Formula  Space group  Case  Theory  Remark  Result  measured
Nd2GeO5  P21/c  -  HSE06  4f levels left out  calculated direct band gap 5.68 eV  -
CaF2  P42/mnm, No. 136  non-spin-polarized  r2SCAN+rVV10  -  volumetric mass density 2.76 g/cm3; atomisation energy per atom 5.52 eV per atom  CaF2 (Fm-3m): cohesive energy = 1548 kJ/mol, or 5.348 eV per atom (298 K, enthalpy of atomization at 25 C); CaF2 (cubic, Fm-3m): density = 3.18 g/cm³ (293 K)
ZnBe3O4  P-43m, No. 215  -  HSE06  -  calculated direct band gap 6.27 eV  -
BeZn2Si3As6  I-42d, No. 122  -  r2SCAN  -  magnetization M 0.0 μ_B/atom  -
HfNbB2  Cmcm, No. 63  isolated Cu impurity  r2SCAN  -  copper heat of solution 1.84 eV; Cu dissolution enthalpy under solute-saturated conditions 2.30 eV; Cu impurity relaxation volume Ω_rel 9.8 Å³; enthalpy of solution at saturation relative to that from the pure element 0.46 eV  -
PaNi5  P6/mmm, No. 191  (21-30) face  r2SCAN  -  E_surf 2.3 J m-2  -
Pt8GaAs  P4/m, No. 83  (102) face  r2SCAN+rVV10  perhaps lowered by a distortion  E_surf 1.4 J m-2  -
TlInS2  C2/c, No. 15  -  HSE06  -  V/N 29 Å³/atom  TlInS2 (P63/mmc): volume = 23.63 Å³/atom (diffraction)
spinel CoFe2O4  Fd-3m  -  r2SCAN+U  -  volumetric mass density 5.16 g/cm3; energy above the lowest-energy combination of other phases 11 meV per atom  density = 5.29 g/cm³ (spinel, X-ray density)
CaYNiGa3  P-4m2  -  r2SCAN  -  V/N 20 Å³/atom  -
Li13Zn11N12  P1  (10-1) surface  r2SCAN  -  E_surf 1.1 J m-2  -
BaMo3Te3  P63/m, No. 176  -  r2SCAN+rVV10  -  heat of formation -0.7 eV per atom  -
Ca2AlTaO6  R3, No. 146  -  r2SCAN  -  heat of formation -3.3 eV per atom  -
calcite-type FeBO3  R-3c  -  r2SCAN+U  -  heat of formation -2.2 eV per atom  -
La2GaIrO6  P21/c, No. 14  -  HSE06  -  calculated direct band gap 3.14 eV; calculated band gap with SOC 2.98 eV  -
RbHfON  P4/nmm, No. 129  -  r2SCAN+rVV10  -  volumetric mass density 6.84 g/cm3; atomisation energy per atom 6.02 eV per atom  -
Sc3SbS6  C2/m  -  r2SCAN  -  incompressibility 54 GPa  -
Cu2HfI6  C2/m, No. 12  -  r2SCAN+D4  -  V/N 35 Å³/atom  -
AlIrV2O8  C2/m, No. 12  -  r2SCAN+U  -  calculated direct band gap 1.66 eV  -
ZnGe2S3  Imm2, No. 44  -  r2SCAN  -  volumetric mass density 3.50 g/cm3; energy above the lowest-energy combination of other phases 92 meV per atom; atomisation energy per atom 3.43 eV per atom  -
C15 Laves phase BaPd2  -  (331) face  r2SCAN  -  E_surf 0.9 J m-2  -
As2Se3  P-1  -  r2SCAN+D4  -  V/N 28 Å³/atom  As2Se3 (P21/c): volume = 25.93 Å³/atom (diffraction)
RbNi4Pb4Bi8  P21, No. 4  -  r2SCAN  -  magnetization M 0.0 μ_B/atom  -
Ba7Ca8Ni(O2)16  P1, No. 1  non-spin-polarized  PBE0  -  calculated band gap 4.5 eV  -